Simulation summary

Within HSE06+D3, Bi₂OS₂ in P4/nmm (biaxially strained by +2% in the (001) plane) (remark: without LO-TO splitting) is found to have a highest Γ-point phonon frequency of 483 cm⁻¹. Within DFT-PBEsol, Nb5Ni in Cmmm (+2% biaxial strain in the (001) plane) (remark: without LO-TO splitting) is found to have a highest Γ-point phonon frequency of 249 cm⁻¹. GaAuLaCa in F-43m was studied in vdW-DF-C09 (remark: without LO-TO splitting), where its highest Γ-point phonon frequency equals 179 cm⁻¹. Within DFT (r2SCAN), Au₂CaBaP₂ in P-3m1 (remark: without LO-TO splitting) is found to have a highest Γ-point phonon frequency of 209 cm⁻¹. AlPSnS in P3m1 was studied in HSE06+D3 (remark: without LO-TO splitting), where its highest Γ-point phonon frequency equals 401 cm⁻¹. Within DFT-PBEsol, Zn2AlNO2 in Cmc21 (remark: without LO-TO splitting) is found to have a highest Γ-point phonon frequency of 763 cm⁻¹. Within SevenNet-l3i5 (machine-learned potential), ZnBeSe₂ in R-3m (remark: without LO-TO splitting) is found to have a highest Γ-point phonon frequency of 313 cm⁻¹. Ti5S4 in I4/m was studied in DFT-PBEsol (remark: without LO-TO splitting), where its highest Γ-point phonon frequency equals 387 cm⁻¹. Within DFT (LDA), zinc monoselenide (under uniaxial strain of +1.5% in the [001] direction) (remark: without LO-TO splitting) is found to have a highest Γ-point phonon frequency of 218 cm⁻¹. Experiment gives unstrained ZnSe (zincblende, F-43m) a highest zone-centre phonon of 207 cm⁻¹ (Raman scattering). HgMg₄S₂Se₃ in R3m (shear strain of +3.6% between the [11-20] and [0001] directions) was studied in DFT-PBEsol (remark: without LO-TO splitting), where its highest Γ-point phonon frequency equals 376 cm⁻¹. SnPb₄S₄Se in R3m was studied in DFT (r2SCAN) (remark: without LO-TO splitting), where its highest Γ-point phonon frequency equals 235 cm⁻¹. Within SevenNet-l3i5 (machine-learned potential), barium metaniobate in C2/m (under uniaxial strain of -0.8% in the [001] direction) (remark: without LO-TO splitting) is found to have a highest Γ-point phonon frequency of 822 cm⁻¹. Ga2NP in R3m (+3% biaxial strain in the (0001) plane, other dimensions held) was studied in SevenNet-0 (machine-learned potential) (remark: without LO-TO splitting), where its highest Γ-point phonon frequency equals 479 cm⁻¹. Ir₂LaB₂N in I4/mmm (under uniaxial strain of +1.6% in the [001] direction) was studied in hybrid DFT (HSE06) (remark: without LO-TO splitting), where its highest Γ-point phonon frequency equals 1042 cm⁻¹. Pd₂Pt in Cmcm (under uniaxial strain of -4.5% in the [001] direction) was studied in hybrid DFT (HSE06) (remark: without LO-TO splitting), where its highest Γ-point phonon frequency equals 215 cm⁻¹. wurtzite beryllium monosulfide in P6₃mc (under 1.5 GPa pressure) was studied in PET-OMat-S (machine-learned potential) (remark: without LO-TO splitting), where its highest Γ-point phonon frequency equals 613 cm⁻¹. Within DFT-PBEsol, ZnRu₂V in P4/mmm (under 8 GPa pressure) (remark: without LO-TO splitting) is found to have a highest Γ-point phonon frequency of 270 cm⁻¹. In₃AlAsSb₃ in Pmm2 was studied in DFT (r2SCAN) (remark: without LO-TO splitting), where its highest Γ-point phonon frequency equals 313 cm⁻¹. AlIn₃NAs₃ in Cm was studied in DFT-PBEsol (remark: without LO-TO splitting), where its highest Γ-point phonon frequency equals 599 cm⁻¹. Within hybrid DFT (HSE06), GaCu₂BS₄ in I-4 (remark: without LO-TO splitting) is found to have a highest Γ-point phonon frequency of 637 cm⁻¹. Within DFT (r2SCAN), Sc3CuO6 in P-1 (+3% biaxial strain in the (010) plane) (remark: without LO-TO splitting) is found to have a highest Γ-point phonon frequency of 668 cm⁻¹. HfZrZnGa in I-4m2 was studied in DFT-PBEsol (remark: without LO-TO splitting), where its highest Γ-point phonon frequency equals 211 cm⁻¹. LaLiS₂ in R-3m was studied in DFT-PBEsol (remark: without LO-TO splitting), where its highest Γ-point phonon frequency equals 277 cm⁻¹. Within DFT-PBEsol, SiGeO₄ in P1 (under biaxial strain of +1% in the (100) plane, other dimensions fixed) (remark: without LO-TO splitting) is found to have a highest Γ-point phonon frequency of 1086 cm⁻¹.